Calculated properties

PBEsol run on rock-salt ZrN in Fm-3m, +1.5% biaxial strain in the (001) plane finished: mass per unit volume = 7.220 g/cm3, nearest-neighbor distance averaged over all atoms = 2.265 Å, shortest Zr–neighbor distance in the first coordination shell = 2.265 Å, longest Zr bond length in the first coordination shell = 2.311 Å, (001) out-of-plane strain = -0.528 %; vs measured: unstrained ZrN (cubic, Fm-3m): density = 7.09 g/cm³ (298 K)
rev-vdW-DF2 run on CoPt2NiSi4 in Pm, at 1.5 GPa finished: V/N = 13 Å³/atom
r2SCAN+SOC run on aluminum selenide AlSe, two-dimensional (2D) nanosheet finished: electron affinity χ = 3.7 eV
PBEsol run on CaLi2SiO4 in I-42m finished: formation energy per atom = -2.8 eV atom⁻¹
LDA run on ZnSnO2 in P4mm, at 4 GPa finished: V/N = 14 Å³/atom
PBE run on zirconium cobalt arsenide Zr2Co12As7 in P-6 finished: formation energy per atom = -0.4 eV atom⁻¹
r2SCAN run on ordered Hf0.5Ti0.5Mo in P2/m, at p = 6 GPa finished: average DOS within approximately ±0.2 eV of the Fermi level = 0.998 states/eV per atom
LDA+U run on TaSbO5 in I4mm (remark: doubtful) finished: directionally averaged hole effective mass (harmonic mean) = 1.465 m_0
LDA run on lead mercury sulfide PbHgS2 in P3m1 (remark: without LO-TO splitting) finished: highest optical phonon frequency at Γ = 292 1/cm
PBEsol run on NiMgKO6I in P312, +3.6% (0001) biaxial strain finished: V/N = 16 Å³/atom
PBEsol run on W2HfS3Se3, two-dimensional (2D) nanosheet, +0.5% equibiaxial in-plane strain finished: lowest zone-centre optic mode frequency (negative when imaginary) = 61.51 1/cm
PBE run on cubic SrF2 in Fm-3m, at p = 8 GPa finished: unit-cell parameter a = 5.667 Å, mass per unit volume = 4.584 g/cm3, nearest-neighbor distance averaged over all atoms = 2.454 Å, shortest F–neighbor distance in the first coordination shell = 2.454 Å, longest F bond length in the first coordination shell = 2.454 Å, dilatation ΔV/V = -9.399 %; vs measured: SrF2 (Fm-3m) at ambient pressure: density = 4.24 g/cm³ (293 K); SrF2 (fluorite, Fm-3m) at ambient pressure: a = 5.81 Å
PBEsol run on Li2AgCl3 in Immm, +2.4% biaxial strain in the (100) plane finished: CBM effective mass = 0.43 m_0
PET-OMAD-S (machine-learned potential) run on Ag2Mg3P2S in P4/mmm finished: elastic stiffness coefficient c11 = 119.4 GPa, elastic stiffness coefficient c12 = 55.37 GPa, elastic stiffness coefficient c13 = 57.68 GPa, elastic stiffness coefficient c33 = 133.8 GPa, elastic stiffness coefficient c44 = -8.65 GPa
PW91 run on Pd-Cd compound PdCd3 in Pm-3m, uniaxial strain ∥ [001]: -3% finished: V/N = 19 Å³/atom
r2SCAN run on Au-Cu-In-Sn compound Au2Cu2In3Sn in Pmm2 finished: formation energy per atom = -0.1 eV atom⁻¹
r2SCAN run on Si2GeO6 in C222, -2% (001) biaxial strain finished: unit-cell parameter a = 5.017 Å, unit-cell parameter b = 8.844 Å, c-axis length = 5.795 Å, mass per unit volume = 2.904 g/cm3, nearest-neighbor distance averaged over all atoms = 1.618 Å, shortest Ge–neighbor distance in the first coordination shell = 1.723 Å
MACE-MPA-0 (machine-learned potential) run on B3Sb2As in Imm2, -0.75% biaxial strain in the (001) plane finished: E_strained − E_unstrained = 0.922 meV atom⁻¹, mean in-plane stress σ∥ (positive = tensile) = -1.155 GPa
rigid-ion Morse (force field) run on cobalt zinc oxide CoZn5O6 in Cm (remark: not the ground state) finished: V/N = 12 Å³/atom
HSE06@PBE run on tungsten oxide WO3 in P4/nmm, +0.75% (001) biaxial strain finished: calculated Eg = 2.2 eV; vs measured: unstrained WO3 (P21/c): band gap = 2.8 eV (approximate)
PBE run on cesium calcium bromide CsCaBr3 in P63/mmc (remark: doubtful: it includes the strain energy of another functional's geometry) finished: formation energy per atom = -2.1 eV atom⁻¹
PBE run on ordered Sn0.5Ge0.5Te in C2/m, C2/m ordering finished: V/N = 30 Å³/atom
r2SCAN run on rutile HfO2 (remark: doubtful: two programs disagree under PBEsol) finished: V/N = 12 Å³/atom; vs measured: HfO2 (P21/c): volume = 11.53 Å³/atom (diffraction)
PBEsol run on CNH6F, sheet (remark: doubtful) finished: electron affinity χ = 2.8 eV